Calculated properties

- BaO$_6$SrZr$_2$ [R3m, no. 160], +2.25% biaxial strain in the (0001) plane: DFT (PBEsol) atomic volume 15 Å³ per atom
- Al$_2$As$_2$In$_3$P$_3$ [Cm, no. 8], +1.5% biaxial strain in the (001) plane: PET-OMat-S (machine-learned potential) atomic volume 25 Å³ per atom
- InK$_2$Tl [F-43m, no. 216], -0.8% uniaxial strain along [110]: PET-MAD-S 1.6 (machine-learned potential) atomic volume 32 Å³ per atom
- HfSi$_8$V$_3$ [Amm2, no. 38]: DFT (PBEsol) atomic volume 14 Å³ per atom
- HfO$_8$SiZr$_2$ [C2/m, no. 12], -3% uniaxial strain along [100]: MS2 atomic volume 11 Å³ per atom
- ordered WS$_{1.5}$Se$_{0.5}$ [P3m1, no. 156], +3% uniaxial strain along [11-20]: PET-OMAD-S+D3(BJ) (machine-learned potential) atomic volume 17 Å³ per atom
- ZrVSe4 [Pc], +0.8% biaxial strain in the (001) plane: DFT (PBEsol) atomic volume 21 Å³ per atom
- tin (Sn) [Fd-3m, no. 227], at 8 GPa: DFT (PBE) atomic volume 32 Å³ per atom [observed: Sn (Fd-3m) at ambient pressure: volume 34.19 Å³/atom (diffraction)]
- MnSi [P63/mmc], started as NiAs type: DFT-LDA atomic volume 11 Å³ per atom [observed: MnSi (P213): volume 11.82 Å³/atom (diffraction)]
- BaMg$_2$P$_2$ [P-3m1, no. 164]: DFT (PBE) atomic volume 25 Å³ per atom
- tetrairon nitride (Fe$_4$N) [Pm-3m, no. 221], -0.5% uniaxial strain along [001]: SevenNet-0 (machine-learned potential) atomic volume 10 Å³ per atom [observed: unstrained Fe4N (P-43m): volume 10.89 Å³/atom (diffraction)]
- Cd$_5$S$_2$Se$_2$Te [R-3m, no. 166]: DFT (PBEsol) atomic volume 22 Å³ per atom
- ordered Zr$_{0.5}$Ti$_{0.5}$Si$_2$ [F222, no. 22]: AM05 atomic volume 15 Å³ per atom
- Ni [Fm-3m]: DFT (PBE) atomic volume 11 Å³ per atom [observed: volume 10.94 Å³/atom (293 K, diffraction)]
- Ta3SnSe6 [P63/mcm]: MACE-MPA-0 (machine-learned potential) atomic volume 24 Å³ per atom
- GeSi2O6 [C2]: DFT (PBE) atomic volume 13 Å³ per atom